Simulation summary

Q: What does PBE+U give for intermetallic GdNi₉Pb₂ [P4/mbm, no. 127]?
A: The largest spin moment on one atom is 6.900 μB.

Task: estimate the DFT (r2SCAN) result for Ni₃Bi₄O₆F₆ [I4̄3m, no. 217].
Answer: largest spin moment on one atom 1.730 μB

Task: estimate the PBE+U result for Ni6SnO8 [Cc].
Answer: largest spin moment on one atom 1.730 μB

Q: What does PBE+U give for calcium iron cobalt oxide (Ca₃FeCoO₆) [R3̄c, no. 167]?
A: The largest spin moment on one atom is 4.230 μB.

Q: What does PBE0 give for Sr2NiTeO6 [I4/m] (remark: not the ground state)?
A: The largest spin moment on one atom is 1.734 μB.

Task: estimate the PBE+U result for Ca₂VO₃F [P4/nmm, no. 129].
Answer: largest spin moment on one atom 1.810 μB

Task: estimate the revTPSS result for ilmenite-type MnTiO₃.
Answer: largest spin moment on one atom 4.379 μB
In the lab, it shows an ordered moment of 4.529 μB (for Mn, 5 K, neutron powder diffraction).

Task: estimate the WC result for magnesium iron oxide (MgFe₂O₄) [I4₁/amd, no. 141] (-1.6% uniaxial strain along [100]).
Answer: largest spin moment on one atom 3.846 μB
When MgFe2O4 (spinel, Fd-3m) is measured, the ordered moment is 2.48 μB (for Fe, Fe3+ on octahedral B site, 14 mol% Mg on A sites, neutron diffraction).

Task: estimate the DFT (r2SCAN) result for mercury vanadium oxide (HgV₃O₇) [R3̄, no. 148].
Answer: largest spin moment on one atom 0.940 μB

Task: estimate the PBE+U result for vanadium mercury oxide (V₇HgO₁₂) [C2/m, no. 12].
Answer: largest spin moment on one atom 1.930 μB

Q: What does PBE+U give for gadolinium zinc oxide (Gd₂Zn₂O₅) [C2/c, no. 15]?
A: The largest spin moment on one atom is 6.840 μB.

Q: What does PBE+U give for silver copper iron fluoride (Ag₄Cu₃FeF₁₂) [P1̄, no. 2]?
A: The largest spin moment on one atom is 4.390 μB.

Task: estimate the PBE+U result for NaMn6TlO12 [P2].
Answer: largest spin moment on one atom 3.910 μB

Task: estimate the DFT (PBE) result for europium aluminum silicide (EuAl₂Si₂) [P3̄m1, no. 164].
Answer: largest spin moment on one atom 6.662 μB

Task: estimate the PBE+U result for lithium chromium nickel oxide (LiCr₄Ni₃O₁₂) [Im3̄, no. 204].
Answer: largest spin moment on one atom 2.670 μB

Q: What does PBE+U give for sodium manganese gallium oxide (Na₂Mn₂Ga₂O₇) [P3̄m1, no. 164]?
A: The largest spin moment on one atom is 3.940 μB.

Task: estimate the DFT (PBE) result for Co2RhNiP2 [P-62m] (+1% uniaxial strain along [0001]).
Answer: largest spin moment on one atom 0.511 μB, energy relative to the unstrained cell 0.268 meV/atom and uniaxial stress, positive in tension 0.716 GPa

Q: What does PBE+U give for potassium iron gallium fluoride (K₂FeGaF₇) [Imma, no. 74]?
A: The largest spin moment on one atom is 3.790 μB.

Task: estimate the DFT (PBE) result for BiFe2SbO6 [Cm] (-1% biaxial strain in the (100) plane).
Answer: largest spin moment on one atom 3.918 μB, energy relative to the unstrained cell 1.501 meV/atom and mean in-plane stress, positive in tension -1.372 GPa

Q: What does DFT (PBE) give for intermetallic Cr₃Pd₇Au₂ [Pmmn, no. 59]?
A: The largest spin moment on one atom is 3.290 μB.

Task: estimate the PBEsol+U result for barium iron sulfide (BaFe₂S₄) [P6₃22, no. 182].
Answer: largest spin moment on one atom 3.501 μB

Task: estimate the PBE+U result for barium yttrium chromium oxide (BaYCr₂O₆) [P1̄, no. 2].
Answer: largest spin moment on one atom 2.870 μB

Task: estimate the DFT (PBE) result for CrNBr [Cmmm, no. 65] (at 6 GPa) (remark: doubtful).
Answer: largest spin moment on one atom 1.976 μB

Q: What does DFT (LDA) give for MgMnTe2 [P3m1] (remark: not the ground state)?
A: The largest spin moment on one atom is 4.424 μB.